Computed values

Task: estimate the PBEsol result for Pb₅S₄Se in I4̄m2.
Answer: formation enthalpy -0.3 eV atom⁻¹

Q: What does PBEsol give for Ga₄Au₄Se₆TeS in Amm2 (remark: doubtful: it includes the strain energy of another functional's geometry)?
A: The formation enthalpy is -0.1 eV atom⁻¹.

Q: What does PBEsol give for Sc4Se3Te3 in C2?
A: The formation enthalpy is -1.3 eV atom⁻¹.

Task: estimate the revPBE result for antiferrodistortive TiSrO₃.
Answer: formation enthalpy -3.1 eV atom⁻¹
When TiSrO3 (Pm-3m) is measured, the formation enthalpy is -1671 kJ/mol (298 K, Kubaschewski's thermochemical tables).

Q: What does r²SCAN give for Ti₂SrBaO₆ in Fm3̄m (remark: doubtful: it includes the strain energy of another functional's geometry)?
A: The formation enthalpy is -3.5 eV atom⁻¹.

Q: What does PBE+D3 give for InCuS₂ in R3m?
A: The formation enthalpy is -0.5 eV atom⁻¹.
Experimentally, InCuS2 (I-42d) has a formation enthalpy of -222 kJ/mol (give or take 0.034, from 902 to 1,110 K, by Knudsen-cell mass spectrometry).

Task: estimate the r²SCAN result for Sr2HfRuO6 in C2/m (remark: doubtful: it includes the strain energy of another functional's geometry).
Answer: formation enthalpy -2.9 eV atom⁻¹

Task: estimate the PBEsol result for Mo₃VN₄ in P3̄m1.
Answer: formation enthalpy -0.8 eV atom⁻¹

Q: What does revPBE give for Cu₂SSe in P3m1 (remark: doubtful: it includes the strain energy of another functional's geometry)?
A: The formation enthalpy is -0.1 eV atom⁻¹.

Q: What does PET-OMat-S (machine-learned potential) give for Mo₄NbLu in F4̄3m?
A: The formation enthalpy is 0.0 eV atom⁻¹.

Q: What does PBE give for Sc₂Ge₂Se₅ in P3̄m1 (remark: doubtful: it includes the strain energy of another functional's geometry)?
A: The formation enthalpy is -1.0 eV atom⁻¹.

Task: estimate the WC result for Co₄WMo in P6̄m2 (remark: doubtful: it includes the strain energy of another functional's geometry).
Answer: formation enthalpy 0.0 eV atom⁻¹

Q: What does r²SCAN give for Al₃Ru in R3̄m?
A: The formation enthalpy is -0.3 eV atom⁻¹.

Q: What does SevenNet-0 (machine-learned potential) give for Sn₈AuPt in C222?
A: The formation enthalpy is -0.2 eV atom⁻¹.

Q: What does LDA give for Ta₂PbLi₂O₇ in I4/mmm (remark: doubtful: it includes the strain energy of another functional's geometry)?
A: The formation enthalpy is -2.7 eV atom⁻¹.

Q: What does WC give for Cs4HFBr2 in Cmmm?
A: The formation enthalpy is -1.8 eV atom⁻¹.

Q: What does SevenNet-0 (machine-learned potential) give for MgSnO₂ in Cm (remark: doubtful: it includes the strain energy of another functional's geometry)?
A: The formation enthalpy is -1.8 eV atom⁻¹.

Q: What does PBE give for IrCoRu₂Si₈ in R3̄m?
A: The formation enthalpy is -0.4 eV atom⁻¹.

Q: What does PBE+D3(BJ) give for Pt₃Zr₂Se₁₀ in P3̄m1?
A: The formation enthalpy is -0.8 eV atom⁻¹.

Task: estimate the PET-OMat-S (machine-learned potential) result for CdCu3S4 in P3m1.
Answer: formation enthalpy -0.2 eV atom⁻¹

Q: What does PBEsol give for InAlBi2 in R-3m?
A: The formation enthalpy is 0.1 eV atom⁻¹.

Task: estimate the r2SCAN+rVV10 result for PtCo3Ge2Si2 in Amm2 (remark: doubtful: it includes the strain energy of another functional's geometry).
Answer: formation enthalpy -0.2 eV atom⁻¹

Task: estimate the r2SCAN+rVV10 result for Ba2ZrRuO6 in P4/mmm (remark: doubtful: it includes the strain energy of another functional's geometry).
Answer: formation enthalpy -2.9 eV atom⁻¹

Task: estimate the PET-OMat-S (machine-learned potential) result for VZr₂HfN₄ in Pmm2.
Answer: formation enthalpy -1.6 eV atom⁻¹